DFT results

## IrMgNd$_{4}$ [F$\bar{4}$3m]
DFT (r2SCAN) results
unscreened intraband plasma energy: 1.68 eV
energy of the lowest plasmon mode: 11.91 eV
−ε′/ε″ (633 nm): 0.14
fraction of incident sunlight absorbed by an opaque specimen: 39 %
visible transmittance T$_{vis}$ at a film thickness of 10 nm: 22 %
interband ε$_{2}$ averaged over 800–2500 nm: 50

## CaIrAlSi2 [I-4m2]
DFT (r2SCAN) results
unscreened intraband plasma energy: 4.11 eV
minimum Drude plasma frequency over polarization directions: 3.18 eV
energy of the lowest plasmon mode: 17.49 eV
fraction of incident sunlight absorbed by an opaque specimen: 48 %
visible transmittance T$_{vis}$ at a film thickness of 10 nm: 25 %
hyperbolic window width: 0.00 eV

## Ta2NbS6 [C2/m]
r²SCAN+rVV10 results
unscreened intraband plasma energy: 2.91 eV
minimum Drude plasma frequency over polarization directions: 1.07 eV
energy of the lowest plasmon mode: 21.41 eV
−ε′/ε″ (633 nm): 0.19
fraction of incident sunlight absorbed by an opaque specimen: 57 %
visible transmittance T$_{vis}$ at a film thickness of 10 nm: 51 %

## AlInSr$_{2}$ [P4/mmm]
DFT (r2SCAN) results
unscreened intraband plasma energy: 5.32 eV
minimum Drude plasma frequency over polarization directions: 5.07 eV
energy of the lowest plasmon mode: 10.18 eV
−ε′/ε″ (633 nm): 0.51
fraction of incident sunlight absorbed by an opaque specimen: 35 %
visible transmittance T$_{vis}$ at a film thickness of 10 nm: 32 %

## Rh$_{3}$NbTi$_{4}$ [P4/mmm]
DFT (r2SCAN) results
unscreened intraband plasma energy: 4.04 eV
minimum Drude plasma frequency over polarization directions: 2.35 eV
energy of the lowest plasmon mode: 11.03 eV
fraction of incident sunlight absorbed by an opaque specimen: 39 %
visible transmittance T$_{vis}$ at a film thickness of 10 nm: 24 %
hyperbolic window width: 0.00 eV

## HfLa$_{2}$CaAs$_{4}$ [P2/m]
r²SCAN+rVV10 results
unscreened intraband plasma energy: 1.64 eV
minimum Drude plasma frequency over polarization directions: 1.48 eV
energy of the lowest plasmon mode: 11.19 eV
fraction of incident sunlight absorbed by an opaque specimen: 62 %
visible transmittance T$_{vis}$ at a film thickness of 10 nm: 39 %
hyperbolic window width: 0.00 eV

## ZnCuPdMg$_{3}$Y$_{3}$ [P$\bar{6}$]
DFT (r2SCAN) results
unscreened intraband plasma energy: 3.71 eV
minimum Drude plasma frequency over polarization directions: 3.13 eV
energy of the lowest plasmon mode: 12.21 eV
−ε′/ε″ (633 nm): 0.48
fraction of incident sunlight absorbed by an opaque specimen: 34 %
visible transmittance T$_{vis}$ at a film thickness of 10 nm: 28 %

## La$_{4}$Te$_{3}$S [Cmmm]
r²SCAN+rVV10 results
unscreened intraband plasma energy: 2.44 eV
minimum Drude plasma frequency over polarization directions: 1.85 eV
energy of the lowest plasmon mode: 10.72 eV
fraction of incident sunlight absorbed by an opaque specimen: 54 %
visible transmittance T$_{vis}$ at a film thickness of 10 nm: 72 %
hyperbolic window width: 0.00 eV

## Zr$_{3}$HfC$_{4}$ [Pm$\bar{3}$m]
DFT (r2SCAN) results
unscreened intraband plasma energy: 3.14 eV
energy of the lowest plasmon mode: 16.11 eV
fraction of incident sunlight absorbed by an opaque specimen: 52 %
visible transmittance T$_{vis}$ at a film thickness of 10 nm: 32 %
interband ε$_{2}$ averaged over 800–2500 nm: 25

## Ga$_{2}$ZnAu$_{2}$Sr [P$\bar{3}$m1]
DFT (r2SCAN) results
unscreened intraband plasma energy: 5.87 eV
minimum Drude plasma frequency over polarization directions: 2.10 eV
energy of the lowest plasmon mode: 12.20 eV
−ε′/ε″ (633 nm): 0.06
fraction of incident sunlight absorbed by an opaque specimen: 36 %
visible transmittance T$_{vis}$ at a film thickness of 10 nm: 22 %

## ZrNi6Ge6 [P6/mmm]
DFT (r2SCAN) results
unscreened intraband plasma energy: 3.72 eV
minimum Drude plasma frequency over polarization directions: 2.99 eV
energy of the lowest plasmon mode: 18.81 eV
fraction of incident sunlight absorbed by an opaque specimen: 46 %
visible transmittance T$_{vis}$ at a film thickness of 10 nm: 21 %
hyperbolic window width: 0.00 eV

## Pt$_{3}$U [P6$_{3}$/mmc]
DFT (r2SCAN) results
unscreened intraband plasma energy: 2.92 eV
minimum Drude plasma frequency over polarization directions: 2.44 eV
energy of the lowest plasmon mode: 13.31 eV
fraction of incident sunlight absorbed by an opaque specimen: 48 %
visible transmittance T$_{vis}$ at a film thickness of 10 nm: 20 %
hyperbolic window width: 0.00 eV
measured: plasma energy 2.6 eV (roughly, without the carriers' low-frequency mass enhancement, at 1.2 K, from the optical conductivity's sum rule, on a polycrystal)

## Mg$_{7}$Sr$_{3}$Ge$_{4}$ [C2/m]
DFT (r2SCAN) results
unscreened intraband plasma energy: 2.05 eV
minimum Drude plasma frequency over polarization directions: 1.73 eV
energy of the lowest plasmon mode: 12.31 eV
fraction of incident sunlight absorbed by an opaque specimen: 49 %
visible transmittance T$_{vis}$ at a film thickness of 10 nm: 22 %
hyperbolic window width: 0.00 eV

## AuNb$_{2}$ [I4/mmm]
DFT (r2SCAN) results
unscreened intraband plasma energy: 6.05 eV
minimum Drude plasma frequency over polarization directions: 5.47 eV
energy of the lowest plasmon mode: 14.64 eV
−ε′/ε″ (633 nm): 0.21
fraction of incident sunlight absorbed by an opaque specimen: 35 %
visible transmittance T$_{vis}$ at a film thickness of 10 nm: 17 %

## Ta5Se2 [I4/mmm]
r²SCAN+rVV10 results
unscreened intraband plasma energy: 3.73 eV
minimum Drude plasma frequency over polarization directions: 2.18 eV
energy of the lowest plasmon mode: 22.26 eV
fraction of incident sunlight absorbed by an opaque specimen: 47 %
visible transmittance T$_{vis}$ at a film thickness of 10 nm: 27 %
hyperbolic window width: 0.00 eV

## Al$_{4}$Pd$_{8}$La [I4/mmm]
DFT (r2SCAN) results
unscreened intraband plasma energy: 4.46 eV
minimum Drude plasma frequency over polarization directions: 4.37 eV
energy of the lowest plasmon mode: 12.95 eV
−ε′/ε″ (633 nm): 0.30
fraction of incident sunlight absorbed by an opaque specimen: 37 %
visible transmittance T$_{vis}$ at a film thickness of 10 nm: 28 %

## CdCu$_{2}$Ca$_{5}$ [I4/mcm]
DFT (r2SCAN) results
unscreened intraband plasma energy: 3.24 eV
minimum Drude plasma frequency over polarization directions: 2.97 eV
energy of the lowest plasmon mode: 8.82 eV
−ε′/ε″ (633 nm): 1.4
fraction of incident sunlight absorbed by an opaque specimen: 28 %
visible transmittance T$_{vis}$ at a film thickness of 10 nm: 49 %

## LaSr$_{4}$Se$_{5}$ [I4/mmm]
r²SCAN+rVV10 results
unscreened intraband plasma energy: 2.22 eV
minimum Drude plasma frequency over polarization directions: 0.69 eV
energy of the lowest plasmon mode: 1.10 eV
interband threshold energy E$_{ib}$: 1.39 eV
transparency window width above the plasmon energy: 0.29 eV
fraction of incident sunlight absorbed by an opaque specimen: 78 %

## AlNi$_{2}$Sc [P6$_{3}$/mmc]
DFT (r2SCAN) results
unscreened intraband plasma energy: 3.92 eV
minimum Drude plasma frequency over polarization directions: 3.22 eV
energy of the lowest plasmon mode: 6.56 eV
fraction of incident sunlight absorbed by an opaque specimen: 46 %
visible transmittance T$_{vis}$ at a film thickness of 10 nm: 30 %
hyperbolic window width: 0.11 eV

## Al$_{3}$Cu$_{2}$PdZrHf$_{2}$ [Amm2]
DFT (r2SCAN) results
unscreened intraband plasma energy: 2.77 eV
minimum Drude plasma frequency over polarization directions: 1.94 eV
energy of the lowest plasmon mode: 16.00 eV
fraction of incident sunlight absorbed by an opaque specimen: 45 %
visible transmittance T$_{vis}$ at a film thickness of 10 nm: 23 %
hyperbolic window width: 0.00 eV

## TaNb2Si2 [P4/mbm]
DFT (r2SCAN) results
unscreened intraband plasma energy: 4.12 eV
minimum Drude plasma frequency over polarization directions: 3.24 eV
energy of the lowest plasmon mode: 20.71 eV
fraction of incident sunlight absorbed by an opaque specimen: 43 %
visible transmittance T$_{vis}$ at a film thickness of 10 nm: 23 %
hyperbolic window width: 0.00 eV

## Ce2IrIn8 [P4/mmm]
DFT (r2SCAN) results
unscreened intraband plasma energy: 3.37 eV
minimum Drude plasma frequency over polarization directions: 2.18 eV
−ε′/ε″ (633 nm): 0.23
fraction of incident sunlight absorbed by an opaque specimen: 38 %
visible transmittance T$_{vis}$ at a film thickness of 10 nm: 22 %
interband ε$_{2}$ averaged over 800–2500 nm: 42

## ZnNi$_{3}$B$_{2}$ [C2/m]
DFT (r2SCAN) results
unscreened intraband plasma energy: 3.83 eV
minimum Drude plasma frequency over polarization directions: 3.17 eV
energy of the lowest plasmon mode: 14.09 eV
fraction of incident sunlight absorbed by an opaque specimen: 45 %
visible transmittance T$_{vis}$ at a film thickness of 10 nm: 25 %
hyperbolic window width: 0.00 eV

## Sc$_{2}$SbO [Pmmn]
DFT (r2SCAN) results
unscreened intraband plasma energy: 3.39 eV
minimum Drude plasma frequency over polarization directions: 0.88 eV
energy of the lowest plasmon mode: 13.97 eV
fraction of incident sunlight absorbed by an opaque specimen: 57 %
visible transmittance T$_{vis}$ at a film thickness of 10 nm: 40 %
hyperbolic window width: 0.43 eV

## Zr2Ta2Ru [I4/mmm]
DFT (r2SCAN) results
unscreened intraband plasma energy: 4.93 eV
minimum Drude plasma frequency over polarization directions: 2.78 eV
energy of the lowest plasmon mode: 19.56 eV
fraction of incident sunlight absorbed by an opaque specimen: 38 %
visible transmittance T$_{vis}$ at a film thickness of 10 nm: 19 %
hyperbolic window width: 0.00 eV

## Sc$_{4}$SbAsTe$_{2}$ [P2/m]
DFT (r2SCAN) results
unscreened intraband plasma energy: 3.45 eV
minimum Drude plasma frequency over polarization directions: 2.92 eV
energy of the lowest plasmon mode: 16.50 eV
fraction of incident sunlight absorbed by an opaque specimen: 61 %
visible transmittance T$_{vis}$ at a film thickness of 10 nm: 43 %
hyperbolic window width: 0.00 eV

## Al$_{2}$Nb$_{2}$Ta [P4/mbm]
DFT (r2SCAN) results
unscreened intraband plasma energy: 3.57 eV
minimum Drude plasma frequency over polarization directions: 2.61 eV
energy of the lowest plasmon mode: 18.90 eV
fraction of incident sunlight absorbed by an opaque specimen: 47 %
visible transmittance T$_{vis}$ at a film thickness of 10 nm: 25 %
hyperbolic window width: 0.00 eV

## MnCuZnGa [Pmmm]
DFT (r2SCAN) results
unscreened intraband plasma energy: 4.73 eV
minimum Drude plasma frequency over polarization directions: 4.31 eV
energy of the lowest plasmon mode: 14.95 eV
−ε′/ε″ (633 nm): 0.16
fraction of incident sunlight absorbed by an opaque specimen: 38 %
visible transmittance T$_{vis}$ at a film thickness of 10 nm: 20 %

## GaMoRh$_{2}$ [P4/mmm]
DFT (r2SCAN) results
unscreened intraband plasma energy: 5.39 eV
energy of the lowest plasmon mode: 13.16 eV
fraction of incident sunlight absorbed by an opaque specimen: 38 %
visible transmittance T$_{vis}$ at a film thickness of 10 nm: 13 %
hyperbolic window width: 0.00 eV
interband ε$_{2}$ averaged over 800–2500 nm: 36

## ZnZr$_{6}$As$_{2}$ [P$\bar{6}$2m]
DFT (r2SCAN) results
unscreened intraband plasma energy: 2.74 eV
minimum Drude plasma frequency over polarization directions: 1.91 eV
energy of the lowest plasmon mode: 17.55 eV
fraction of incident sunlight absorbed by an opaque specimen: 46 %
visible transmittance T$_{vis}$ at a film thickness of 10 nm: 24 %
hyperbolic window width: 0.00 eV

## Hf3NiSi3 [C2/m]
DFT (r2SCAN) results
unscreened intraband plasma energy: 2.62 eV
minimum Drude plasma frequency over polarization directions: 2.46 eV
energy of the lowest plasmon mode: 19.21 eV
fraction of incident sunlight absorbed by an opaque specimen: 47 %
visible transmittance T$_{vis}$ at a film thickness of 10 nm: 25 %
hyperbolic window width: 0.00 eV

## IrZn3 [I4/mmm]
DFT (r2SCAN) results
unscreened intraband plasma energy: 5.39 eV
minimum Drude plasma frequency over polarization directions: 4.54 eV
energy of the lowest plasmon mode: 15.81 eV
−ε′/ε″ (633 nm): 0.21
fraction of incident sunlight absorbed by an opaque specimen: 39 %
visible transmittance T$_{vis}$ at a film thickness of 10 nm: 29 %